[PET-OMat-S (machine-learned potential)] ordered TaGe0.5Si1.5 [C2]: volume = 15.2 Å³ per atom
[DFT (LDA)] Na2O [Fm-3m]: volume = 13.3 Å³ per atom; vs measured: volume = 14.25 Å³/atom (diffraction)
[DFT-PBE] ordered Hf0.25Ti0.75S2 [Cmmm]: volume = 20.6 Å³ per atom
[MACE-MPA-0+D3(BJ) (machine-learned potential)] β-SiC: volume = 10.3 Å³ per atom; vs measured: volume = 10.35 Å³/atom (diffraction)
[DFT-PBE] Hf2SiGe [Pmmm]: volume = 18.4 Å³ per atom
[PET-OMat-S (machine-learned potential)] copper manganese tin sulfide Cu2MnSnS4 [Fmm2]: volume = 20.6 Å³ per atom
[PBE+D3(BJ)] Pt2Ta2SSe7 [Pm]: volume = 20.6 Å³ per atom
[DFT-PBE] lithium silver sulfide LiAgS [F-43m]: volume = 18.1 Å³ per atom
[MACE-MPA-0 (machine-learned potential)] sodium silver platinum hydride NaAgPtH4 [I-4m2]: volume = 12.0 Å³ per atom
[MACE-MPA-0 (machine-learned potential)] KSbO3 [R-3]: volume = 16.0 Å³ per atom; vs measured: volume = 15.11 Å³/atom (diffraction)
[PET-MAD-S 1.6+D3(BJ) (machine-learned potential)] HfSiC2 [P3m1]: volume = 13.0 Å³ per atom
[PET-MAD-S 1.6 (machine-learned potential)] ZnMg3Si4N8 [P1]: volume = 10.5 Å³ per atom